Sr$_2$P$_2$Se$_6$ [P2$_1$/c, no. 14] by GW (G0W0@r2SCAN) → calculated E$_g$ 3.9 eV
GaAl7O12 [R-3] by HSE → calculated E$_g$ 7.4 eV
Li$_2$FeTiO$_4$ [Cm, no. 8] by HSE → calculated E$_g$ 1.4 eV
LaIrO$_3$ [Pnma, no. 62] by r²SCAN → calculated E$_g$ 1.1 eV
scheelite-type LiBiF$_4$ by r²SCAN → calculated E$_g$ 5.4 eV
orthorhombic yttrium(III) fluoride by G0W0 with spin-orbit coupling → calculated E$_g$ 12.2 eV
CaMo$_2$O$_4$ [I$\bar{4}$m2, no. 119] by HSE → calculated E$_g$ 2.2 eV
2H-tungsten(IV) telluride by HSE → calculated E$_g$ 1.2 eV [observed: WTe2 (1T' monolayer, Pmn21): band gap 0.06 eV (monolayer, film, ARPES)]